Simulation summary

* Pd3Ni3GeSi5 [P4mm]: r²SCAN+rVV10 volume 13.0 Å³ per atom
* BaCaCdP2 [Cmc2_1, No. 36]: SG4 volume 25.5 Å³ per atom
* BeAg2SnSe4 [I-4, No. 82]: PBEsol volume 23.8 Å³ per atom
* Mo2RhNi [Pmmn, No. 59], biaxial ε_∥ = +0.75%, (001) plane: PBEsol volume 13.6 Å³ per atom
* TaTi7N4 [P3m1, No. 156]: MACE-MPA-0 (machine-learned potential) volume 12.5 Å³ per atom
* Nb3W6Ta2Mo [Immm], at 4.5 GPa: r2SCAN volume 16.3 Å³ per atom
* Hg2Mg4SeTe5 [P3m1]: PBEsol volume 32.5 Å³ per atom
* MnAu6Zn [C2/m, No. 12]: MACE-MPA-0 (machine-learned potential) volume 17.3 Å³ per atom
* Mn6GaGe [P4/mmm, No. 123], biaxial ε_∥ = -2%, (100) plane: HSE06 (remark: doubtful) volume 15.9 Å³ per atom
* sodium indate [R-3m, No. 166], uniaxial strain ∥ [1-100]: -2.4%: r2SCAN volume 12.2 Å³ per atom
* rocksalt lutetium bismuthide, uniaxial strain ∥ [001]: -0.5%: WC volume 28.8 Å³ per atom
* Gd4BiSbN4 [P4/mmm, No. 123]: HISS volume 22.0 Å³ per atom
* PtCu5 [P4/mmm, No. 123]: LDA volume 11.6 Å³ per atom
* RbAlPH [P63mc]: revTPSS volume 21.8 Å³ per atom
* Fe2Pt2CoNi2 [C2/m, No. 12]: PET-OMat-S (machine-learned potential) volume 12.0 Å³ per atom
* Mo2FeTe4 [P-1, No. 2]: PBEsol volume 23.5 Å³ per atom
* CsCl-type nickel(II) oxide: PBEsol (remark: not the ground state; doubtful: the cell isn't fully relaxed) volume 8.2 Å³ per atom [measured: NiO (Fm-3m): volume = 9.11 Å³/atom (diffraction)]
* Ca6Cd2N [Fm-3m, No. 225], biaxial ε_∥ = -1%, (111) plane: HSE06 volume 28.8 Å³ per atom
* famatinite Cu3SbS4 [I-42m], -0.8% uniaxial strain along [110]: PBEsol volume 18.9 Å³ per atom [measured: unstrained Cu3SbS4 (I-42m): volume = 19.55 Å³/atom (diffraction)]
* 4H-germanium: PBEsol volume 23.0 Å³ per atom [measured: Ge (Fd-3m): volume = 22.63 Å³/atom (298 K, diffraction)]
* Ga2B2As3Sb [P3m1, No. 156], biaxial ε_∥ = -1%, (10-10) plane: PBEsol volume 18.8 Å³ per atom
* ordered FeCo2Si0.25Ge0.75 [Pm-3m, No. 221]: PBEsol volume 11.1 Å³ per atom
* YRh2B2C [I4/mmm, No. 139], at 5 gigapascals: PET-OMat-S (machine-learned potential) volume 12.1 Å³ per atom
* bismuth oxyselenide [I4/mmm, No. 139]: PBEsol volume 18.2 Å³ per atom [measured: volume = 18.49 Å³/atom (diffraction)]
* C13H10N4O5 [C2, No. 5]: r²SCAN+D3(BJ)-ATM volume 9.6 Å³ per atom [measured: volume = 9.89 Å³/atom (120 K, diffraction)]
* LuAg2O4 [I4_1/a, No. 88]: PBEsol volume 12.0 Å³ per atom
* niobium pentafluoride [P4/n, No. 85]: HSE06+D3 volume 14.5 Å³ per atom [measured: NbF5 (C2/m): volume = 14.72 Å³/atom (diffraction)]
* platinum pernitride [Pa-3, No. 205], uniaxial strain ∥ [001]: +0.5%: PBEsol volume 9.2 Å³ per atom
* TiWRu3Co2Ni [I2_12_12_1, No. 24], at 2 gigapascals: PBEsol volume 12.5 Å³ per atom
* CdGa4Sb4S [R3m, No. 160], uniaxial strain ∥ [11-20]: +0.8%: HSE06 volume 28.4 Å³ per atom
* ordered ZnS0.5Se0.25Te0.25 [Pm, No. 6], biaxial ε_∥ = -2.4%, (001) plane: PBEsol volume 21.5 Å³ per atom
* TiCrIrZn [F-43m, No. 216], ↑↑ spin arrangement: r2SCAN volume 14.2 Å³ per atom